DFT results

## AlGaN2 (P3m1, no. 156)
HSE results
calculated VBM–CBM gap: 4.2 eV

## Pb2NaSbTe4 (Cm, no. 8)
r2SCAN+rVV10 results
magnetization M: 0.0 Bohr magnetons per atom

## rhombohedral germanium(II) selenide
r²SCAN results
DOS effective mass of electrons m_de: 0.87 m_e
electron effective mass in the lightest direction: 0.15 m_e
largest principal value of the conduction-band effective mass tensor: 0.28 m_e
energy separation to the next conduction band at the CBM: 0.57 eV
valence-band DOS effective mass: 0.27 m_e
hole effective mass in the lightest direction: 0.08 m_e

## AuSb8 (P-3m1, no. 164), wavelength: 633, thickness: 10
GGA-PBEsol results
average 400–700 nm optical absorption per particle volume for a small spherical nanoparticle in water: 6.5 μm² per μm³
average 700–1350 nm optical absorption per particle volume for a small spherical nanoparticle in water: 1.6 μm² per μm³
average interband ε_2 from 800 to 2500 nm: 104.1

## GaNH2 (P-3m1, no. 164)
r2SCAN+rVV10 results
magnetization M: 0.0 Bohr magnetons per atom

## In3HoNa2 (P-3m1, no. 164)
r²SCAN results
crystallographic density D_x: 6.01 g/cm^3
total DOS at the Fermi energy: 0.445 per eV per atom

## pyrochlore silver metaantimonate
r²SCAN results
magnetization M: 0.0 Bohr magnetons per atom

## ZrI2 (Pmn21)
Boltzmann equation in r2SCAN+rVV10 results
direction-averaged lattice contribution to the thermal conductivity at room temperature from Boltzmann transport theory at the r2SCAN level: 4.55 W m⁻¹ K⁻¹

## Al2Ca3Ge2 (Immm, no. 71)
phonons alone in r2SCAN, at 300 K results
electron mean free path λ at room temperature (r2SCAN): 8.4 nm

## half-Heusler SnAuSc
r²SCAN results
calculated VBM–CBM gap: 0.2 eV

## AlTi3S6 (C2/m)
r²SCAN results
volume per atom: 18 Å³/atom

## CdCsSbSe3 (Cc, no. 9)
r2SCAN+rVV10 results
calculated VBM–CBM gap: 1.5 eV

## Nb2CsCSe2 (P4/mmm, no. 123)
r2SCAN+rVV10 results
formation enthalpy: -0.7 eV/atom

## Ta3ZrC4 (P4/mmm, no. 123)
GGA-PBE results
magnetization M: 0.0 Bohr magnetons per atom

## AuCo2NaO4 (P-6m2, no. 187), temperature: 300
Boltzmann equation in PET-MAD (on a structure that the potential relaxed and DFT didn't) results
mean free path above which phonons carry half of the heat at room temperature (Boltzmann transport, machine-learned potential): 32.9 nm

## half-Heusler IrTiSb
HSE results
calculated direct band gap: 2.56 eV
calculated band gap in the presence of spin-orbit coupling: 1.60 eV
experiment: smallest direct gap = 2.4 eV (powder, diffuse reflectance), optical gap = 2.4 eV (diffuse reflectance)

## LaAlSi (P63/mmc)
r²SCAN results
crystallographic density D_x: 4.65 g/cm^3
formation energy with respect to competing phases: 21 meV/atom
E_coh: 4.79 eV/atom
total DOS at the Fermi energy: 0.29 per eV per atom

## Hf2Si (dihafnium silicide) (I4/mcm, no. 140), compare: elements
GGA-PBE results
DFT-PBE atomic volume: 18.76 Å³/atom
formation energy ΔE_f at the Perdew–Burke–Ernzerhof level: -0.738 eV/atom
experiment: formation enthalpy = -190 kJ/mol (298 K)

## AlAuCa (Pnma, no. 62)
a learned potential, at 300 K with vibrations, on a structure that the potential relaxed and DFT didn't results
finite-temperature volume V at room temperature (MLIP, vibrations included): 21.26 Å³/atom

## LiBe2F5 (C2221)
r2SCAN+rVV10 results
static dielectric constant κ: 4

## Na2AuBi (Cmcm)
r²SCAN results
crystallographic density D_x: 7.02 g/cm^3
formation energy with respect to competing phases: -33 meV/atom

## GaPtDy (Pnma, no. 62)
r²SCAN results
crystallographic density D_x: 12.26 g/cm^3
formation energy with respect to competing phases: -67 meV/atom
total DOS at the Fermi energy: 0.48 per eV per atom

## mixed-valence perovskite AuCsI3
r2SCAN, averaged at 300 K results
mean hole effective mass m_h*: 0.284 m_e

## TlMgCa (P-62m, no. 189)
r2SCAN, for the best-conducting or the mean polarisation results
remark: above a zero of ε1 at 1.39 eV that is too damped to count
ħω_p of the lowest plasmon (most conductive polarisation or polarisation average): 10.48 eV